DFT results

formula	space group	functional	remark	E_form [eV per atom]	experiment
Re3TaTi2	P3m1	r2SCAN	-	-0.4	-
Zr2TiNbGe2	P-4m2	PET-OMat-S (machine-learned potential)	-	-0.7	-
calcium metaphosphate (CaP2O6)	C2/m	HSE06	-	-2.4	CaP2O6 (amorphous): formation enthalpy -587 kcal/mol, or -2.828 eV/atom (298 K, glassy)
Ba2Mg3Si	R-3m	SevenNet-0 (machine-learned potential)	-	-0.2	-
RhNa2O2F	P-3m1	r2SCAN	-	-1.9	-
CaSb	P6_3/mmc	PET-MAD-S 1.6 (machine-learned potential)	-	-1.1	-
Ba4AsSe2I	P2/m	LDA	doubtful: it includes the strain energy of another functional's geometry	-1.8	-
ZrSe	P6_3/mmc	rev-vdW-DF2	-	-1.4	-
ordered KGaSTe0.5Se0.5	Pm	r2SCAN	-	-0.9	-
La4Ga2Al	R-3m	BEEF-vdW	-	-0.4	-
HfNaKF6	P312	r2SCAN+SOC	-	-3.7	-
TaKN2	I-42d	PBEsol+SOC	doubtful: it includes the strain energy of another functional's geometry	-1.0	-
Ir2Ti2La	I4/mmm	HSE06	-	-0.9	-
Ge5Si3C2	R3m	LDA	doubtful: it includes the strain energy of another functional's geometry	0.5	-
PtMoS2Te2	P3m1	r2SCAN+rVV10	-	-0.5	-
AlCdB4	P6/mmm	LDA	doubtful: it includes the strain energy of another functional's geometry	0.2	-
Ga5As4Sb	Cm	HSE06	-	-0.4	-
rubidium dichloroiodide (RbICl2)	P6_3/mmc	HSE06	-	-1.2	RbICl2 (Pnma): formation enthalpy -491.3 kJ/mol (powder, reaction calorimetry with aqueous silver nitrate)
Cu4RuTi3	P4/mmm	r2SCAN+D3(BJ)-ATM	-	-0.3	-
CdZn3S3Te	P3m1	PBEsol	-	-0.6	-
ordered LuTe0.5S0.5	R-3m	r2SCAN	-	-1.7	-
Al3Cu2PdZrSc2	Amm2	AM05	-	-0.6	-
ScCu2CrN	P4/mmm	GAM	doubtful	0.3	-
RuSnGe	F-43m	RPA@r2SCAN	-	0.1	-
GaRh2B2	I4/mmm	r2SCAN+D3(BJ)-ATM	-	-0.4	-
Zn2Pd4Mg3	P-3m1	PBEsol	-	-0.6	-
HgPb5Se4Te2	P-6m2	HSE06	-	-0.4	-
tricopper silicide (Cu3Si)	Cmmm	PBEsol	-	0.0	Cu3Si (phase not stated): formation enthalpy -13.6 kJ/mol
AsSeF	P2_1/m	rVV10	-	-1.0	-
CuAgAuPd	P4mm	optB88-vdW	-	-0.1	-
AgAuZr2	I4/mmm	HSE06	-	-0.2	-
AgInTe2	I-42d	SevenNet-0 (machine-learned potential)	-	-0.3	formation enthalpy -123 kJ/mol